First-principles data

Calculations on RuAsTe (space group P21/c) with MACE-MPA-0 (machine-learned potential) (remark: without LO-TO splitting) yield a top optical phonon of 275 cm⁻¹. Calculations on Ga6P2As3Sb (space group P-4m2) with DFT (r2SCAN) (remark: without LO-TO splitting) yield a top optical phonon of 360 cm⁻¹. Calculations on Rb2LiIrBr6 (space group P-3m1) with rev-vdW-DF2 (remark: without LO-TO splitting) yield a top optical phonon of 297 cm⁻¹. With DFT-PBEsol, we obtain for Ba2SrLa3Ca6 (space group I4mm) (+3% biaxial strain parallel to (110)) (remark: without LO-TO splitting) a top optical phonon of 153 cm⁻¹. Calculations on Zr3MoRu2 (space group P4/mmm) with DFT-PBEsol (remark: without LO-TO splitting) yield a top optical phonon of 262 cm⁻¹. With PET-OMat-S (machine-learned potential), we obtain for Ba2In6BiSb (space group Amm2) (remark: without LO-TO splitting) a top optical phonon of 129 cm⁻¹. With MACE-MPA-0 (machine-learned potential), we obtain for α-ThSi2-type LaGe2 (space group I41/amd) (remark: without LO-TO splitting) a top optical phonon of 194 cm⁻¹. Calculations on LaCuAl2Ga (space group I4mm) (+1.5% biaxial strain parallel to (001)) with MACE-MPA-0 (machine-learned potential) (remark: without LO-TO splitting) yield a top optical phonon of 273 cm⁻¹. With DFT (r2SCAN), we obtain for ZrPtSn (space group F-43m) (uniaxial strain ∥ [001]: +3%, transverse dimensions constant) (remark: without LO-TO splitting) a top optical phonon of 184 cm⁻¹. As measured, HfO2 (P21/c) has a highest zone-centre phonon of 773 cm⁻¹ (Raman scattering). Calculations on cubic HfO2 with WC (remark: without LO-TO splitting) yield a top optical phonon of 586 cm⁻¹. When unstrained SiC (3C (zinc blende), F-43m) is measured, the highest zone-centre phonon is 797.5 cm⁻¹ (292 K, FTIR reflectance). With DFT-PBEsol, we obtain for 3C-SiC (+4.5% biaxial strain parallel to (111)) (remark: without LO-TO splitting) a top optical phonon of 768 cm⁻¹. Measurements on Si0.5Ge0.5 (diamond-type random alloy, Fd-3m) find a highest zone-centre phonon of 490 cm⁻¹ (film, 300 K, Raman scattering). With hybrid DFT (HSE06), we obtain for SiGe (space group Amm2) (remark: without LO-TO splitting) a top optical phonon of 485 cm⁻¹. Calculations on ZnHgTe2 (space group P3m1) (+1.5% biaxial strain parallel to (11-20)) with Stillinger-Weber (force field) (remark: without LO-TO splitting) yield a top optical phonon of 265 cm⁻¹. With vdW-DF3-opt1, we obtain for L12 Pd3Sn (space group Pm-3m) (+3% biaxial strain in the (110) plane, other dimensions held) (remark: without LO-TO splitting) a top optical phonon of 193 cm⁻¹. With DFT (r2SCAN), we obtain for WHfZrO6 (space group P312) (remark: doubtful: the cells may be in different spin or electronic states, so their differences needn't come from the stated change; without LO-TO splitting) a top optical phonon of 651 cm⁻¹. With rVV10, we obtain for Ta6Te3S (space group Amm2) (remark: without LO-TO splitting) a top optical phonon of 286 cm⁻¹. With HSE06+D3(BJ), we obtain for K2ThBr6 (space group P-31m) (+2% [11-20] uniaxial strain) (remark: without LO-TO splitting) a top optical phonon of 181 cm⁻¹. In experiments on RhPdO2 (R-3m), the highest zone-centre phonon is 664 cm⁻¹ (delafossite, A1g, highest of Raman-active modes only, Raman scattering). With DFT (r2SCAN), we obtain for RhPdO2 delafossite (remark: without LO-TO splitting) a top optical phonon of 676 cm⁻¹. Calculations on Br2ICl (space group C2/m) with rVV10 (remark: doubtful: it relaxed to a cell whose proportions differ from the given one's by over 8%; without LO-TO splitting) yield a top optical phonon of 239 cm⁻¹. Calculations on SrCu2SiS4 (space group I-42m) (+3.6% biaxial strain parallel to (001)) with DFT-PBEsol (remark: without LO-TO splitting) yield a top optical phonon of 501 cm⁻¹. When unstrained AlSb (F-43m) is measured, the highest zone-centre phonon is 319 cm⁻¹ (infrared reststrahlen reflectivity). Calculations on AlSb (space group P42/mnm) (-1% [110] uniaxial strain) with DFT (r2SCAN) (remark: without LO-TO splitting) yield a top optical phonon of 334 cm⁻¹. Experiment gives SrC2 (I4/mmm) a highest zone-centre phonon of 1852 cm⁻¹ (Raman). Calculations on SrC2 (space group P42/mnm) with r²SCAN+rVV10 (remark: without LO-TO splitting) yield a top optical phonon of 1937 cm⁻¹. Calculations on LaZn2Al2 (space group P4/mmm) (on the lattice of SrZn2Al2) with optPBE-vdW (remark: without LO-TO splitting) yield a top optical phonon of 263 cm⁻¹. With rVV10, we obtain for Mo3TaSe6Te2 (space group P2/m) (remark: without LO-TO splitting) a top optical phonon of 274 cm⁻¹.